DFT results

Crystal & Space group & Case & experiment & Functional & Remark & Result \\
\hline
orthorhombic B$_{3}$InSb$_{4}$ & Pmm2 & - & - & PET-OMAD-S (machine-learned potential) & - & G$_{H}$ 47.21 GPa; VRH-averaged elastic modulus E 118.4 GPa; polycrystalline Poisson's ratio ν (Hill average) 0.254; Vickers hardness H$_{V}$ from an empirical formula 7.129 GPa; polycrystalline longitudinal sound velocity 4.785 km/s; S-wave velocity of the polycrystalline material 2.750 km/s \\
tetragonal ordered Zr$_{0.75}$Hf$_{0.25}$S$_{2}$ & P$\bar{4}$m2 & - & - & DFT-PBE & - & conduction-band effective mass 0.17 m₀ \\
Tl6SeO6 & R-3 & - & - & DFT-PBE & - & conduction-band effective mass 0.76 m₀ \\
cinnabar-type HgSe & P3$_{2}$21 & ε$_{biax}$ = -1% in the (0001) plane & - & SevenNet-l3i5+D3(BJ) (machine-learned potential) & - & energy relative to the unstrained structure 0.561 meV/atom; average in-plane stress (tensile positive) -0.352 GPa \\
3R-MoS$_{2}$ & - & pressurized to 2 GPa & MoS2 (P63/mmc) at ambient pressure: highest zone-centre phonon = 470 cm⁻¹ (300 K, infrared reflectivity) & DFT (LDA) & without LO-TO splitting & highest phonon wavenumber at q = 0 (without LO–TO splitting) 474 cm⁻¹ \\
orthorhombic Ag$_{3}$Ni & Cmmm & - & - & EAM (force field) & - & G$_{H}$ 40.51 GPa; VRH-averaged elastic modulus E 109.0 GPa; polycrystalline Poisson's ratio ν (Hill average) 0.345; polycrystalline longitudinal sound velocity 4.138 km/s; S-wave velocity of the polycrystalline material 2.012 km/s; elastic Debye temperature θ$_{D}$ 267.9 K \\
anhydrite (CaO$_{4}$S) & - & - & - & DFT-PBEsol & - & distance from sulfur to the furthest atom in its first coordination sphere 1.485 Å \\
CuBe2As2 & P-3m1 & - & - & MACE-MPA-0 (machine-learned potential) & - & single-crystal elastic constant C44 9.09 GPa; polycrystalline Poisson's ratio ν (Hill average) 0.404; polycrystalline longitudinal sound velocity 4.439 km/s; S-wave velocity of the polycrystalline material 1.779 km/s; elastic Debye temperature θ$_{D}$ 243.8 K \\
orthorhombic C$_{2}$CoY & Amm2 & - & - & PET-OMat-S (machine-learned potential) & - & ΔH$_{f}$ -0.41 eV/atom \\
rhombohedral ordered Hf$_{0.8}$Zr$_{0.2}$N & R$\bar{3}$m & - & - & PET-MAD-S 1.6 (machine-learned potential) & - & bulk modulus B 224 GPa \\
cubic Te & Pm$\bar{3}$m & +3% shear, axes [110] and [001] & unstrained Te (P3121): band gap = 0.34 eV (300 K) & DFT-PBEsol & - & calculated energy band gap 0.00 eV \\
LuCo4Ni & P-6m2 & - & - & DFT-PBE & - & volume 13.4 Å³ per atom \\
Zr4CdAlC2 & P-6m2 & - & - & DFT-PBE & - & calculated energy band gap 0.00 eV \\
orthorhombic As$_{2}$OSi$_{2}$ & Cmc2$_{1}$ & - & - & DFT-PBEsol & - & calculated energy band gap 0.99 eV \\
orthorhombic Cd$_{2}$GeO$_{8}$PbZn$_{2}$ & Pmm2 & +4.5% shear, axes [100] and [010] & - & DFT-PBE & - & average nearest-neighbor distance ⟨d$_{NN}$⟩ 2.023 Å; shortest Pb–neighbor distance in the first coordination shell 2.083 Å; distance from lead to the furthest atom in its first coordination sphere 2.274 Å \\
SnGeSeS3 & P1 & - & - & PET-MAD-S 1.6 (machine-learned potential) & - & volume 27.2 Å³ per atom \\
monoclinic CN$_{2}$Zr$_{3}$ & C2/m & - & - & DFT-r2SCAN & - & volume 12.4 Å³ per atom \\
β1-NiZn & - & - & - & MACE-MPA-0 (machine-learned potential) & - & total energy with respect to the CsCl structure type -4.11 meV/atom \\
delta-MoN & P63mc & -3% uniaxial strain along [0001] & - & DFT-r2SCAN & - & mean transverse normal strain 1.096 % \\
tetragonal GeO$_{8}$SiSn$_{2}$ & I$\bar{4}$ & ε$_{biax}$ = -0.8% in the (110) plane & - & DFT-PBEsol & - & conduction-band effective mass 0.21 m₀ \\
cubic O$_{2}$Zr & - & - & O2Zr (phase not stated): formation enthalpy = -1100.6 kJ/mol (298 K) & MACE-MPA-0+D3(BJ) (machine-learned potential) & - & ΔH$_{f}$ -3.53 eV/atom \\
diaspore (AlHO$_{2}$) & - & - & bulk modulus = 145.3 GPa (ultrasonics by Haussühl) & MACE-MPA-0+D3(BJ) (machine-learned potential) & - & bulk modulus B 154 GPa \\
tetragonal FeO$_{5}$Re & P4/n & - & - & DFT-r2SCAN & - & magnetic moment per atom 0.00 μB/atom \\
trigonal Ge$_{2}$SbScSe$_{5}$ & P3m1 & +3% [1$\bar{1}$00] uniaxial strain & - & DFT (LDA) & - & calculated energy band gap 0.49 eV \\